Computed values

- AuCu (space group Pm-3m), (110) surface, 8.6 Å film: rev-vdW-DF2 work function 5.3 eV
- Rb2CaZn2Se2S2 (space group Cm): TASK average electron effective mass 0.53 mₑ
- trinickel silicide (Ni3Si) (space group Pm-3m, No. 221), Cu dopant on a Ni site (CuNi), 1 of 24 replaced: DFT-HSE06 (remark: doubtful: it includes the strain energy of another functional's geometry) ΔE_sub 0.2 eV
- RuIr3 (space group Pm-3m), (111) surface, 8.8 Å film: PET-MAD-S 1.6 (machine-learned potential) surface energy γ 2.5 J m⁻²
- CuPtNb, (11-20) thin film, around 9 Å in thickness: DFT-HSE06 calculated band gap 0.0 eV
- Ni4Pt3Co2Fe3 (space group Pmm2, No. 25), Pd dopant on a Ni site (PdNi) (next to 4 Fe, 2 Ni and 6 Pt), 1 of 16 replaced: DFT-r2SCAN unit-cell edge length a 3.672 Å, b 3.724 Å, cell parameter along the c axis 10.85 Å, average nearest-neighbor distance at the 12-coordinate dopant site 2.677 Å, volume change per atom 0.793 %
- Sn4Pb2S3Se3 (space group P2/m, No. 10), In dopant on a Sn site (InSn) (site 1 of 2), 1 of 8 replaced: DFT-PBEsol unit-cell edge length a 7.220 Å, b 4.137 Å, cell parameter along the c axis 10.20 Å, average nearest-neighbor distance at the 6-coordinate dopant site 2.908 Å, volume change per atom -0.708 %
- Cd2Ni8LuY (space group P-4m2, No. 115): MACE-MPA-0 (machine-learned potential) volume per atom 14 Å³/atom
- EuAu5 (space group P6/mmm): DFT-r2SCAN near-Fermi-level density of states (DOS, window half-width ≈ 0.4 eV) 1.369 states/eV per atom, degree of spin polarisation around EF 77.84 %, maximum local spin moment 6.523 μ_B [expt.: ordered moment 7 μB (single crystal, for Eu, 2 K, saturation magnetisation)]
- PdNbTa (space group P4/nmm, No. 129), (1 0 0) facet, 8.2 Å thin film: r2SCAN+SOC work function 3.9 eV
- Au2YbSi2 (space group I4/mmm, No. 139), (1 0 0) facet, 8.5 Å thin film: DFT-r2SCAN surface energy γ 1.1 J m⁻²
- Ta4N5 (space group I4/m, No. 87), (1 0 0) facet, 6.8 Å thin film: DFT-HSE06 (remark: doubtful: it includes the strain energy of another functional's geometry) surface energy γ 2.2 J m⁻²
- Ta2PdTe6 (space group C2/m, No. 12), neutral Pd-on-Te antisite (PdTe) (site 3 of 3), 27-atom simulation cell: HSE12s near-Fermi-level density of states (DOS, window half-width ≈ 0.4 eV) 0.282 states/eV per atom
- Zn2HgCd3Te6 (space group P3m1, No. 156), As dopant on a Te site (AsTe) (site 6 of 6), 16.7% As substitution: DFT (LDA) calculated energy separation between the highest filled and lowest empty states 0.000 eV
- TiSi4C5 (space group Cm, No. 8), P dopant on a Si site (PSi) (site 4 of 4), 1 of 12 replaced: HSEsol (remark: doubtful) net magnetic moment of the simulation cell (spin only) 0.250 μ_B, maximum local spin moment 0.059 μ_B
- Ir3AgLa2Ge4 (space group C222, No. 21), Ni dopant on an Ir site (NiIr) (4-fold site), 1 of 9 replaced: DFT-r2SCAN unit-cell edge length a 6.173 Å, b 6.177 Å, cell parameter along the c axis 10.09 Å, average nearest-neighbor distance at the 4-coordinate dopant site 2.549 Å, volume change per atom -0.361 %
- silver monofluoride (AgF) (space group P6_3/mmc, No. 194): DFT-HSE06 (remark: doubtful: it relaxed to a cell whose proportions differ from the given one's by over 8%) volume per atom 15 Å³/atom [expt.: AgF (Fm-3m): volume 14.89 Å³/atom (diffraction)]
- WCaRa2O6 (space group Fm-3m, No. 225), (1 1 0) facet, 12.0 Å thin film: DFT-r2SCAN E_vac − E_VBM 5.2 eV
- LiNaRb2Te2 (space group P-4m2, No. 115), neutral Na-on-Li antisite (NaLi), 24-site supercell, all Δμ = 0 relative to the elemental phases: DFT (LDA) (remark: doubtful: it includes the strain energy of another functional's geometry) energy of formation 0.0 eV
- Mg2BaO3 (space group Immm, No. 71), (1 0 0) facet, 8.9 Å thin film: DFT-r2SCAN E_vac − E_VBM 4.4 eV
- Ta4WC5, (100) film, about 14 Å thick ({211} on the underlying cubic axes), with V for the outermost Ta: DFT-r2SCAN (remark: doubtful) work function 4.5 eV
- HfCu2SSe2 (space group C2/m, No. 12), (0 0 1) facet, 13.3 Å thin film: DFT-HSE06 calculated band gap 1.4 eV
- NiRb2Sb2 (space group Cmcm, No. 63), (1 0 0) facet, 14.7 Å thin film: DFT-HSE06 (remark: doubtful: it includes the strain energy of another functional's geometry) surface energy γ 0.2 J m⁻²
- Sn2YCa (space group P4/mmm, No. 123), As dopant on a Sn site (AsSn), 1 of 16 replaced: DFT-HSE06 near-Fermi-level density of states (DOS, window half-width ≈ 0.4 eV) 0.488 states/eV per atom
- NiRu2Nb (space group P4/mmm, No. 123), Hf dopant on a Nb site (HfNb), 1 of 8 replaced: r2SCAN+SOC (remark: doubtful: it includes the strain energy of another functional's geometry) ΔE_sub -0.4 eV
- Co6NbTa6 (space group R-3m, No. 166), (10-11) facet, 8.4 Å thin film: HSEsol (remark: doubtful: it includes the strain energy of another functional's geometry) surface energy γ 3.5 J m⁻²
- CdNaAs (space group Pnma, No. 62), (0 0 1) facet, 16.0 Å thin film: DFT-r2SCAN E_vac − E_VBM 3.3 eV
- NbZrHf2N4 (space group Pmm2, No. 25), neutral vacancy on the Nb sublattice (VNb), 32-atom simulation cell: DFT-PBEsol near-Fermi-level density of states (DOS, window half-width ≈ 0.4 eV) 0.302 states/eV per atom
- Cd7ZnSeTe7 (space group Pmm2, No. 25): DFT-r2SCAN density 5.649 g/cc, average nearest-neighbor distance 2.755 Å, unit-cell edge length a 4.554 Å, b 9.151 Å, cell parameter along the c axis 12.87 Å, mean interatomic distance between zinc and its 4 nearest neighbouring atoms 2.637 Å
- CuAgCo2 (space group P3m1, No. 156), Mg dopant on a Cu site (MgCu) (next to 3 Ag and 9 Cu), 16.7% Mg substitution: DFT-r2SCAN near-Fermi-level density of states (DOS, window half-width ≈ 0.4 eV) 0.646 states/eV per atom, degree of spin polarisation around EF -58.39 %, net magnetic moment of the simulation cell (spin only) 21.98 μ_B, maximum local spin moment 2.041 μ_B
- Hf3Zr2S6Te4 (space group P1): r2SCAN+D3(BJ) unit-cell edge length a 3.732 Å, b 9.390 Å, cell parameter along the c axis 11.69 Å
- ScLuLa2O6 (space group P-6m2, No. 187): r2SCAN+D3(BJ)-ATM volume per atom 16 Å³/atom